Simulation summary

DFT-PBEsol predicts that ZnMgSr2N (P4/mmm) has an enthalpy of formation of -0.35 eV per atom. BEEF-vdW predicts that PtTiSi (Pnma) (remark: doubtful: it includes the strain energy of another functional's geometry) has an enthalpy of formation of -0.95 eV per atom. DFT-HSE06 predicts that YbNiPtAs2 (Cmme) (1 + 1 superlattice) (remark: doubtful: it includes the strain energy of another functional's geometry) has an enthalpy of formation of -0.73 eV per atom. DFT-PBEsol predicts that Ni2CoMo (P4/mmm) has an enthalpy of formation of 0.01 eV per atom. DFT-PBEsol predicts that Rh3Pt3Zr4Hf2 (Pmmn) ((2+2) SL) has an enthalpy of formation of -0.97 eV per atom. DFT-r2SCAN gives chalcopyrite MgSiP2 (I-42d) an enthalpy of formation of -0.53 eV per atom. DFT-r2SCAN predicts that Ta2AsP (Imm2) (1 + 1 superlattice) has an enthalpy of formation of -0.81 eV per atom. DFT-PBEsol gives BiSr4SbBr2 (P2/m) ((1+1) SL) an enthalpy of formation of -1.46 eV per atom. PET-OMat-S (machine-learned potential) predicts that GeAs (I4mm) has an enthalpy of formation of 0.08 eV per atom. DFT-PBEsol predicts that GaAuCuLaGe (Imm2) ((3+3) SL) has an enthalpy of formation of -0.60 eV per atom. DFT (LDA) predicts that CoMnSi (P6_3/mmc) has an enthalpy of formation of -0.46 eV per atom. PET-OMat-S (machine-learned potential) predicts that IrGe (Pnma) has an enthalpy of formation of -0.32 eV per atom. Experimentally, it has a formation enthalpy of -66.2 kJ/mol (by direct synthesis calorimetry).